DFT results

ZrHfO4 in P4/mmm was studied in PBE+D3(BJ)-ATM, where its calculated Eg^dir equals 3.396 eV.

Within r2SCAN, Na₂CsScF₆ in I4/m, tetragonal is found to have a calculated Eg^dir of 5.881 eV.

Within PBEsol, BaSrZrTiO6 in I-4 is found to have a calculated Eg^dir of 2.474 eV.

Within HSE06@PBE, chalcopyrite CdGeP₂ in I-42d, tetragonal is found to have a calculated Eg^dir of 1.555 eV. Experimentally, it has a band gap of 1.72 eV (chalcopyrite, 298 K, direct).

ordered In₀.₅Ga₀.₅S₀.₂₅Se₀.₇₅ in P3m1, trigonal was studied in PBE+D3(BJ), where its calculated Eg^dir equals 0.517 eV.

Within PBEsol, ordered Hf₀.₂₅Zr₀.₅Ti₀.₂₅O₂ in I-42m, tetragonal is found to have a calculated Eg^dir of 3.543 eV.

Within HSE06@PBE, CdZn₂Se₃ in P3m1, trigonal is found to have a calculated Eg^dir of 1.845 eV.

CaF₂ in Pmc2₁, orthorhombic (+2.25% shear strain between [100] and [010]) was studied in GW (G₀W₀@PBE), where its calculated Eg^dir equals 10.37 eV. In experiments on unstrained CaF2 (Fm-3m), the smallest direct gap is 12.1 eV (far-UV reflectance).

RbKTiCl₆ in F-43m, cubic was studied in HSE06, where its calculated Eg^dir equals 3.481 eV.

tetragonal WO₃ in P4/ncc, tetragonal was studied in HSE06@PBE, where its calculated Eg^dir equals 2.197 eV. Measurements on WO3 (P21/c) find a smallest direct gap of 3.5 eV (direct optical gap, photoelectrochemical).

BiScAlN₃ in P3m1, trigonal was studied in PBE (remark: doubtful: the gap is so narrow that the bands may be crossed or inverted), where its calculated Eg^dir equals 1.299 eV.

w-BN (-0.8% uniaxial strain along [11-20]) was studied in GW (G₀W₀@PBE), where its calculated Eg^dir equals 10.23 eV. Experiment gives BN (hexagonal (h-BN), P63/mmc) a smallest direct gap of 6.45 eV (film, doped, 300 K, photocurrent excitation spectroscopy).